First-principles data

Formula & Space group & Case & Method & Remark & Result & expt. \\
\hline
bismuth ruthenium oxide Bi$_{14}$RuO$_{24}$ & I$\bar{4}$, #82 & - & hybrid DFT (HSE06) & - & computed bandgap 2.10 eV & - \\
Co2 Hf1 Li2 Si2 Zr1 & P$\bar{4}$m2, #115 & - & DFT (r2SCAN) & - & magnetic moment 0.00 μB/atom & - \\
magnesium zinc telluride MgZn$_{3}$Te$_{4}$ & P$\bar{4}$3m, #215 & - & hybrid DFT (HSE06) & - & computed bandgap 2.37 eV & MgZn3Te4 (alloy, F-43m): band gap = 2.4 eV (UV-vis-NIR transmittance) \\
Ag3 Ge5 P6 & I$\bar{4}$3m, #217 & - & DFT (r2SCAN) & - & bulk modulus B$_{0}$ 73 GPa & - \\
F6 Li1 Sb1 & R$\bar{3}$, #148 & - & DD-r2SCANH with spin-orbit coupling & - & computed bandgap 11.97 eV & - \\
Cu1 Li7 O12 Si4 & P1, #1 & - & DFT (r2SCAN) & - & bulk modulus B$_{0}$ 81 GPa & - \\
Ho2ZrRu2Si3 & Cmcm & - & DFT (r2SCAN) & - & volumetric mass density 8.09 g cm⁻³; energy above the convex hull of competing phases 38 meV per atom; density of states at the Fermi level 0.51 per eV per atom & - \\
Pd4 Pt5 Sc5 Sn4 Zn1 & I$\bar{4}$, #82 & He interstitial defect ($\mathrm{He_{i}}$) & DFT (r2SCAN) & - & change in total magnetic moment of the cell on adding one He atom 0.00 μB & - \\
strontium nickel boride SrNi$_{4}$B & Pnma, #62 & - & DFT (r2SCAN) & - & atomic volume 13.0 Å³ per atom & - \\
bismuth copper molybdenum oxide Bi$_{5}$CuMo$_{4}$O$_{20}$ & C2/c, #15 & - & hybrid DFT (HSE06) & - & computed min. direct gap 3.19 eV & - \\
Bi4 Hf1 O24 Pb1 Sr10 & P$\bar{1}$, #2 & - & hybrid DFT (HSE06) & - & computed bandgap 2.35 eV & - \\
CoGa5(BO3)6 & P-1 & (11-1) surface, on: cation & DFT (r2SCAN) & - & energy change upon H$_{2}$O adsorption on a metal or metalloid ion -1.68 eV; energy change upon NH$_{3}$ adsorption on a metal or metalloid ion -2.24 eV; E$_{ads}$(H$_{2}$O) − E$_{ads}$(NH$_{3}$) on a metal or metalloid ion 0.56 eV & - \\
Cu2 In1 O6 Sc1 Se2 Sr4(11$\bar{1}$) & P2$_{1}$/m, #11 & - & DFT (r2SCAN) & - & specific surface energy 0.82 J/m² & - \\
Ta2O5 & C2/m & (001) surface & r2SCAN+rVV10 & may be polar & specific surface energy 3.25 J/m² & - \\
potassium yttrium niobium chloride KYNb$_{6}$Cl$_{18}$ & R3, #146 & - & G0W0 from r2SCAN (with r2SCAN's spin-orbit coupling added) & - & computed direct bandgap E$_{g}$,dir (G0W0 with SOC) 2.20 eV; computed ΔE$_{g}$ (direct minus fundamental, SOC-corrected G0W0) 0.00 eV & - \\
titanium aluminum carbide Ti$_{4}$AlC$_{3}$ & P6$_{3}$/mmc, #194 & - & DFT (r2SCAN) & - & modulus of rigidity 150 GPa; elastic modulus 353 GPa & - \\